Computed values

We ran DFT (PBEsol) on ordered InAs$_{0.8}$Sb$_{0.2}$ (space group Cm) and found that its V/N is 29.2 Å³/atom.
When B2 TiAl (space group Pm-3m) is calculated with PET-OMAD-S (machine-learned potential), the V/N is 15.6 Å³/atom.
We ran PBE+U on calcium metatantalate (CaTa$_2$O$_6$) (space group Fm$\bar{3}$m) and found that its V/N is 13.9 Å³/atom. In experiments on CaTa2O6 (Pnma), the volume is 12.41 Å³/atom (diffraction).
When Rb$_4$Ni$_6$AuSn$_2$ (space group R$\bar{3}$m) is calculated with DFT (PBE), the V/N is 25.4 Å³/atom.
We ran CHGNet 0.3.0 (machine-learned potential) on WTiO$_4$ (space group Cmmm) (+1.2% uniaxial strain along [100]) (remark: doubtful: it relaxed to a cell whose proportions differ from the given one's by over 8%) and found that its V/N is 11.6 Å³/atom.
When Nb$_3$V$_2$CN$_4$ (space group Amm2) (+1.5% biaxial strain in the (010) plane) is calculated with DFT (r2SCAN), the V/N is 10.3 Å³/atom.
We ran DFT-LDA on rocksalt zinc(II) oxide (space group Fm$\bar{3}$m) and found that its V/N is 9.2 Å³/atom. Measurements on ZnO (P63mc) find a volume of 11.90 Å³/atom (293 K, diffraction).
When BeZnSe2 (space group R3m) is calculated with MACE-MPA-0+D3(BJ) (machine-learned potential), the V/N is 19.8 Å³/atom.
When L10 FeNi (space group P4/mmm) is calculated with EAM (force field), the V/N is 11.3 Å³/atom. In the lab, FeNi (P4/mmm) shows a volume of 11.49 Å³/atom (diffraction).
We ran SevenNet-l3i5 (machine-learned potential) on HfNbTi$_2$O$_8$ (space group Cm) (-0.75% biaxial strain in the (001) plane) and found that its V/N is 13.4 Å³/atom.
When Al$_3$NP$_2$ (space group I$\bar{4}$m2) is calculated with DFT (r2SCAN), the V/N is 16.5 Å³/atom.
We ran DFT (r2SCAN) on ordered Hf$_{0.5}$Ti$_{0.5}$Si (space group Pmmm) and found that its V/N is 15.9 Å³/atom.
We ran PET-OMat-S (machine-learned potential) on IrCo$_3$Si$_4$ (space group Pm) and found that its V/N is 12.4 Å³/atom.
When HgZn3S2Se2 (space group Amm2) is calculated with DFT (PBEsol), the V/N is 22.2 Å³/atom.
When Fe$_3$HgC (space group Pm$\bar{3}$m) is calculated with PET-OMat-S (machine-learned potential), the V/N is 11.8 Å³/atom.
When βII-lithium orthovanadate (-1.6% uniaxial strain along [010]) is calculated with DFT (PBE), the V/N is 10.8 Å³/atom. When unstrained Li3VO4 (Pmn21) is measured, the volume is 10.65 Å³/atom (diffraction).